DFT results

PdIr<sub>4</sub>Sc<sub>5</sub> (No. 123), (110) surface, 4.5-Å-thick slab / r2SCAN / E<sub>surf</sub> 1.72 J/m^2
Ti<sub>8</sub>C<sub>3</sub>N<sub>4</sub> (No. 12), neutral N monovacancy (V<sub>N</sub>) (site 2 of 3), calculated in a cell of 30 atoms / r2SCAN / average outward displacement of the defect's nearest neighbors 0.075 Å / largest host-atom relaxation distance 0.087 Å
wolframite-type TaGaO<sub>4</sub> (No. 13), Ta-site Lu (Lu<sub>Ta</sub>), 1 in every 8 substituted / HSE06 / calculated maximum bandgap in the neighbourhood of the Fermi energy 3.153 eV / calculated occupied-unoccupied gap 1.804 eV / highest spin magnetic moment among all atomic sites 0.709 μ_B; vs lab value: undoped TaGaO4 (P2/c): band gap 4.61 eV (powder, diffuse reflectance)
Zn<sub>6</sub>Ti<sub>2</sub>Sc (No. 191), (10-10) surface, 6.4-Å-thick slab / r2SCAN+rVV10 / E<sub>surf</sub> 1.97 J/m^2
InPt<sub>2</sub>Hf<sub>2</sub>Sb (No. 122), (110) surface, 4.5-Å-thick slab / mBEEF (remark: doubtful: the gap is so narrow that the bands may be crossed or inverted) / calculated E<sub>g</sub>^dir 0.129 eV
TaZr<sub>2</sub>Ge<sub>2</sub> (No. 127), (100) surface, 10.4-Å-thick slab / HSE06 / vacuum work function 3.78 eV
ZnCo<sub>2</sub>Si (No. 123), (110) surface, 11.4-Å-thick slab / r2SCAN+rVV10 / mean density of states in a window of roughly ±0.2 eV centred on E<sub>F</sub> 0.624 states/eV per atom
clinopyroxene MgGeO<sub>3</sub> (No. 15), Mg-site Zn (Zn<sub>Mg</sub>) (site 1 of 2), 1 in every 8 substituted / r2SCAN+rVV10 / substitutional energy 3.10 eV
NiPdPt<sub>2</sub>Fe<sub>6</sub> (No. 99) / r2SCAN / total magnetic moment per atom 2.00 Bohr magnetons per atom
InCuAgAu (No. 156) / SOGGA / mean density of states in a window of roughly ±0.2 eV centred on E<sub>F</sub> 0.309 states/eV per atom
permingeatite (Cu<sub>3</sub>SbSe<sub>4</sub>), Cu-site Si (Si<sub>Cu</sub>) (site 2 of 2), 1 in every 24 substituted / SG4 (remark: doubtful: it includes the strain energy of another functional's geometry) / substitutional energy 0.32 eV
La5As4Sb (Immm), Ge substituting for As (site 1 of 2), 1 in 12 / PET-OMat-S (machine-learned potential) / substitutional energy 1.88 eV
RbBaRhF6 (F-43m), Cl substituting for F, 16.7% Cl / rSCAN / calculated maximum bandgap in the neighbourhood of the Fermi energy 2.351 eV / calculated occupied-unoccupied gap 2.351 eV
Al<sub>2</sub>Ga<sub>5</sub>As<sub>5</sub>Sb<sub>2</sub> (No. 1), Ga-site Sn (Sn<sub>Ga</sub>) (site 1 of 5), 1 in every 10 substituted / HSE06 / calculated maximum bandgap in the neighbourhood of the Fermi energy 0.964 eV / calculated occupied-unoccupied gap 0.000 eV
ZnPI (No. 11) / LDA / mean atomic volume 25.3 Å³/atom
SnGe<sub>3</sub> (No. 25), (110) surface, d<sub>slab</sub> = 7.1 Å, hydrogen termination / PET-MAD-S 1.6 (machine-learned potential) / E<sub>surf</sub> with the bulk solid and H<sub>2</sub> molecules as reference states 0.562 J/m^2